DFT results

[HSEsol] V2Al3 (space group P4_132), (001) slab, film thickness 6.6 Å: calculated energy band gap = 0.00 eV
[HISS] InAl4AsSb4 (space group R3m), (11-20) slab, film thickness 8.7 Å: calculated energy band gap = 1.60 eV
[PET-OMat-S (machine-learned potential)] ordered InP0.8As0.2 (space group I-4): elastic stiffness c44 = 40.33 GPa, ν (Hill average) = 0.270, empirically predicted hardness HV = 4.576 GPa, vL (polycrystal) = 4.504 km/s, polycrystalline transverse sound velocity = 2.528 km/s, ΘD (elastic) = 278.9 K
[PBEsol] MnPt3O6 (space group Cmmm), neutral Pt vacancy (6-fold site), 30-atom cell (remark: not the ground state; doubtful: the moment doesn't fit the electron count, so bands are partly filled on this k-mesh): density of states N(E) averaged over approximately EF ± 0.4 eV = 0.282 states/eV per atom, spin polarisation of the electronic states near the Fermi level = 46.28 %, total spin magnetic moment of the cell = 11.2 Bohr magnetons, maximum local spin moment = 3.541 Bohr magnetons
[PBEsol] Ba2PdGa2, (001)-oriented slab, ≈11-Å-thick layer with the outermost Ga substituted by Cd, indices in the ordered crystal's lattice basis: density of states N(E) averaged over approximately EF ± 0.2 eV = 0.852 states/eV per atom
[r2SCAN] ordered Mg0.5Hg0.5Se (space group Pna2_1), (100) slab, film thickness 14.8 Å: surface energy = 0.31 J m⁻²
[r2SCAN] HfTa (space group Pm-3m): atomic volume = 19.8 Å³/atom
[PBEsol] YCuSb2 (space group P4/nmm), (100) surface, 6.4 Å film: work function = 4.22 eV
[HSE06] NiWO4 (space group P2/c), P_O defect (next to 1 Ni and 2 W), 1 out of 16 (remark: not the ground state; doubtful): calculated widest DOS gap near the Fermi level EF = 1.191 eV; vs measured: undoped NiWO4 (monoclinic wolframite, P2/c): band gap 3.0 eV (powder, 300 K, optical absorption)
[LDA] ordered Cs0.5Rb0.5C (space group Pnma), neutral Cs_Rb defect, 32-atom cell, chemical potentials of the pure elements (remark: doubtful: it includes the strain energy of another functional's geometry): E_f = -0.11 eV
[HSE06] Rb2KTeH (space group P4/mmm), neutral Va_H defect, 40-atom cell, chemical potentials of the pure elements (remark: doubtful: it includes the strain energy of another functional's geometry): E_f = 1.16 eV
[HSE06] Mo2GaC MAX phase, vanadium replacing Mo, 1 out of 16: density of states N(E) averaged over approximately EF ± 0.4 eV = 0.440 states/eV per atom